First-principles data

rSCAN run on CuNi3Sn2 (space group No. 191) finished: D(E) averaged from about 0.2 eV below to about 0.2 eV above E_F = 0.479 states/eV per atom
rVV10 run on Zr2SSe2Te (space group P3m1), on the lattice of Ge2SSe2Te finished: D(E) averaged from about 0.2 eV below to about 0.2 eV above E_F = 0.309 states/eV per atom
LAK run on BiCuSn (space group No. 186), under 2 GPa finished: D(E) averaged from about 0.2 eV below to about 0.2 eV above E_F = 0.374 states/eV per atom
SCAN run on Al3Ru (space group No. 223) finished: D(E) averaged from about 0.2 eV below to about 0.2 eV above E_F = 0.343 states/eV per atom
SOGGA11 run on InNi4Sb (space group No. 12) finished: D(E) averaged from about 0.2 eV below to about 0.2 eV above E_F = 0.820 states/eV per atom
PBEsol run on SiY2 (space group No. 140) finished: D(E) averaged from about 0.2 eV below to about 0.2 eV above E_F = 1.545 states/eV per atom, Hill-averaged shear modulus G_H = 31.92 GPa, E_VRH = 82.60 GPa, stiffness matrix element C11 = 104.4 GPa, stiffness matrix element C12 = 56.38 GPa, stiffness matrix element C13 = 47.81 GPa
WC run on NbPt2 (space group No. 71), +0.8% biaxial strain parallel to (001) finished: D(E) averaged from about 0.2 eV below to about 0.2 eV above E_F = 0.572 states/eV per atom, ⟨v_F⟩ = 5.952 10⁵ m/s
HSE12s run on BZr2 (space group No. 160) finished: D(E) averaged from about 0.2 eV below to about 0.2 eV above E_F = 0.483 states/eV per atom
r²SCAN+D3(BJ)-ATM run on Cu2HgSe3SnTe (space group No. 8) finished: D(E) averaged from about 0.2 eV below to about 0.2 eV above E_F = 0.050 states/eV per atom
r²SCAN-L run on ZrRuZnIn (space group F-43m), on the lattice of ZrCoZnIn finished: D(E) averaged from about 0.2 eV below to about 0.2 eV above E_F = 0.808 states/eV per atom, ⟨v_F⟩ = 3.206 10⁵ m/s
MS1 run on Mg2NSc6 (space group No. 225) finished: D(E) averaged from about 0.2 eV below to about 0.2 eV above E_F = 0.847 states/eV per atom
mBEEF run on CdRh2Sn (space group No. 225) finished: D(E) averaged from about 0.2 eV below to about 0.2 eV above E_F = 0.632 states/eV per atom, ⟨v_F⟩ = 3.728 10⁵ m/s
r2SCAN run on RuY2Zn2 (space group No. 139) (remark: doubtful) finished: D(E) averaged from about 0.2 eV below to about 0.2 eV above E_F = 0.338 states/eV per atom
r²SCAN+SOC run on NiAs-type CuSn, shear strain of +4.5% between the [0001] and [11-20] directions finished: D(E) averaged from about 0.2 eV below to about 0.2 eV above E_F = 0.320 states/eV per atom, ⟨v_F⟩ = 11.50 10⁵ m/s, strain energy per atom = 6.355 meV atom⁻¹, shearing stress (τ) = 2.408 GPa
WC+SOC run on HfInMg2 (space group No. 123) finished: D(E) averaged from about 0.2 eV below to about 0.2 eV above E_F = 0.447 states/eV per atom, ⟨v_F⟩ = 4.882 10⁵ m/s
r2SCAN run on SSc2 (space group No. 164), cell parameters taken from Sc2Se finished: D(E) averaged from about 0.2 eV below to about 0.2 eV above E_F = 1.105 states/eV per atom, ⟨v_F⟩ = 2.319 10⁵ m/s, Drude plasma energy ħω_p averaged over directions = 2.924 eV, in-plane Drude plasma frequency = 2.831 eV, Drude plasma energy ħω_p along the c axis = 3.102 eV, directionally averaged resistivity–mean free path product = 15.15 10⁻¹⁶ Ω m²
HSEsol run on OSc2 (space group No. 186) finished: D(E) averaged from about 0.2 eV below to about 0.2 eV above E_F = 0.673 states/eV per atom
TM run on GeIrPd (space group No. 189) finished: D(E) averaged from about 0.2 eV below to about 0.2 eV above E_F = 0.663 states/eV per atom
LDA run on Al2Co4NbTi (space group No. 25) (remark: doubtful: the average over energy may be far from the value at the Fermi level itself, and can even change the other way) finished: D(E) averaged from about 0.2 eV below to about 0.2 eV above E_F = 0.987 states/eV per atom
PBEsol run on platinum (space group No. 225), +0.75% biaxial strain parallel to (111) finished: D(E) averaged from about 0.2 eV below to about 0.2 eV above E_F = 1.791 states/eV per atom, ⟨v_F⟩ = 4.288 10⁵ m/s, Drude plasma energy ħω_p averaged over directions = 8.885 eV, in-plane Drude plasma frequency = 8.794 eV, Drude plasma energy ħω_p along the c axis = 9.064 eV, directionally averaged resistivity–mean free path product = 3.495 10⁻¹⁶ Ω m²; vs lab value: unstrained Pt (Fm-3m): plasma energy 5.15 eV (Drude fit by eye to infrared optical constants), plasma energy 5.1 eV
PBEsol run on MoNiAl2 (space group Fm-3m), +3% biaxial strain in the (001) plane, other dimensions held finished: D(E) averaged from about 0.2 eV below to about 0.2 eV above E_F = 0.931 states/eV per atom, ⟨v_F⟩ = 3.536 10⁵ m/s, Drude plasma energy ħω_p averaged over directions = 5.278 eV, in-plane Drude plasma frequency = 5.329 eV, Drude plasma energy ħω_p along the c axis = 5.175 eV, directionally averaged resistivity–mean free path product = 7.310 10⁻¹⁶ Ω m²
HSE03 run on rock-salt TiC (space group Fm-3m), -1.5% uniaxial strain along [001] finished: D(E) averaged from about 0.2 eV below to about 0.2 eV above E_F = 0.104 states/eV per atom, strain energy per atom = 3.535 meV atom⁻¹, uniaxial tensile stress (negative in compression) = -7.970 GPa
HSE06 run on LaPdPt4 (space group No. 65) finished: D(E) averaged from about 0.2 eV below to about 0.2 eV above E_F = 0.525 states/eV per atom
HSE06 run on CoRhTaZn (space group No. 119), under 20 GPa finished: D(E) averaged from about 0.2 eV below to about 0.2 eV above E_F = 0.241 states/eV per atom, ⟨v_F⟩ = 7.337 10⁵ m/s
PBEsol+SOC run on NiAuBi3 (space group P21/m) finished: D(E) averaged from about 0.2 eV below to about 0.2 eV above E_F = 0.462 states/eV per atom
HSEsol run on Au2Al (space group I4/mcm) (remark: doubtful) finished: D(E) averaged from about 0.2 eV below to about 0.2 eV above E_F = 0.175 states/eV per atom
HSE06 run on CuGeSc (space group No. 189) finished: D(E) averaged from about 0.2 eV below to about 0.2 eV above E_F = 0.109 states/eV per atom
mBEEF run on FSe2Ta (space group No. 74) finished: D(E) averaged from about 0.2 eV below to about 0.2 eV above E_F = 0.188 states/eV per atom
OFR2 run on AgMgSc2 (space group No. 225) finished: D(E) averaged from about 0.2 eV below to about 0.2 eV above E_F = 0.892 states/eV per atom, ⟨v_F⟩ = 3.328 10⁵ m/s
rev-vdW-DF2 run on B2LaN2Pt2Y (space group No. 99) finished: D(E) averaged from about 0.2 eV below to about 0.2 eV above E_F = 0.269 states/eV per atom
LDA run on Co2NbZn (space group No. 225) finished: D(E) averaged from about 0.2 eV below to about 0.2 eV above E_F = 0.993 states/eV per atom, ⟨v_F⟩ = 2.069 10⁵ m/s, maximum site-projected spin moment = 0.003 μB
PBEsol run on body-centered tetragonal indium, +3% biaxial strain parallel to (100) finished: D(E) averaged from about 0.2 eV below to about 0.2 eV above E_F = 0.437 states/eV per atom, ⟨v_F⟩ = 15.27 10⁵ m/s, Drude plasma energy ħω_p averaged over directions = 10.33 eV, directionally averaged resistivity–mean free path product = 7.233 10⁻¹⁶ Ω m², direction-averaged in-plane stress σ_ip (positive for tension) = 2.077 GPa; vs lab value: unstrained In (I4/mmm): plasma energy 10.9 eV (unrestricted Drude plus two-Lorentz fit)